DFT results

| Crystal | Symmetry | System | Method | Remark | Result | measured |
|---|---|---|---|---|---|---|
| SnCs2Te4 | P-1, No. 2 | - | a learned potential, on slabs that it relaxed and DFT didn't | - | ⟨γ⟩_Wulff (MLIP-relaxed slabs, not DFT-relaxed) 0.17 J m-2; percentage area of the dominant form in the equilibrium habit, from slabs optimised with a machine-learned interatomic potential and not DFT 19 %; Wulff shape flatness (MLIP-relaxed slabs, no DFT relaxation) 1.26; Wulff shape elongation (MLIP-relaxed slabs, no DFT relaxation) 1.22; Wulff shape sphericity (MLIP-relaxed slabs, no DFT relaxation) 0.88 | - |
| MoO3 | Ama2, No. 40 | - | G0W0 from r²SCAN (with r²SCAN's spin-orbit coupling added) | - | calculated direct bandgap Eg,dir (G0W0 with SOC) 5.13 eV; calculated energy of the minimum direct gap above Eg in G₀W₀ with SO coupling 1.00 eV | - |
| SnIrPa(210) surface | F-43m, No. 216 | - | DFT (r2SCAN) | - | specific surface energy 1.5 J m-2 | - |
| WMoB8 | P-6m2 | - | DFT (r2SCAN) | - | atomic volume 8 Å^3/atom | - |
| SnNb3 | P4/mmm, No. 123 | - | DFT (r2SCAN) | - | ΔHf -0.1 eV per atom | NbSn0.3333 (alloy, Pm-3n): formation enthalpy = -21.59 kJ/mol, or -0.1678 eV/atom (298 K, Knudsen effusion mass spectrometry at high temperature) |
| TiMgTeO6 | P4_2nm, No. 102 | - | NEVPT2 | - | Ni(II) ³T2 crystal-field band energy 1.08 eV; position of the ³A_2(³F) → ³T_1(³F) band of Ni²⁺ 1.83 eV; Ni²⁺ ³A_2 → ³T_1(P) transition energy 3.43 eV | - |
| Dy5MoB6O18 | P-3, No. 147 | - | DFT (r2SCAN) | 4f moments left out | magnetic moment 0.0 μB per atom | - |
| ordered Cd0.75Zn0.25O | Pmn2_1, No. 31 | N incorporated on the O sublattice | the study of a defect (r²SCAN, against HSE06's band edges) | - | defect formation energy at mid-gap under the most favorable growth conditions 3.10 eV | - |
| Bi2PbO4 | P2_1, No. 4 | - | optB86b-vdW | - | atomic volume 18 Å^3/atom | - |
| Zr2Hf4Rb2C3O6 | P2_1/c, No. 14 | - | DFT (r2SCAN) | - | calculated band-gap energy 0.0 eV | - |
| RuSO4 | Cmcm, No. 63 | - | the study of doping limits (r²SCAN, against HSE06's band edges) | - | E_pin(p-type) − E_VBM -1.99 eV; upper limit of the Fermi level under n-type doping, measured down from the CBM 2.71 eV | - |
| ThGa3ZnAc7N12(010) surface | P-1, No. 2 | - | HSE06, as a correction to r²SCAN+rVV10 | - | IP (HSE06, most stable facet) 3.89 eV; HSE06 electron affinity 1.11 eV | - |
| ScZrC2 | R-3m | - | DFT (r2SCAN) | - | ρ_calc 5.13 g/cm^3; decomposition energy ΔEd (compound minus competing phases) 138 meV atom⁻¹; cohesive energy Ec 6.90 eV per atom; DOS(EF) 0.48 per eV per atom | - |
| CuLiKCsTe2 | P-4m2, No. 115 | - | HSEsol | - | atomic volume 30 Å^3/atom | - |
| Cu3Li(0001) surface | P6_3/mmc, No. 194 | - | DFT (r2SCAN) | - | non-dissociative CO2 adsorption energy with the r2SCAN functional -0.90 eV | - |
| Cr8PtPb7O32 | P1, No. 1 | - | DFT (r2SCAN) | - | compression modulus 39 GPa | - |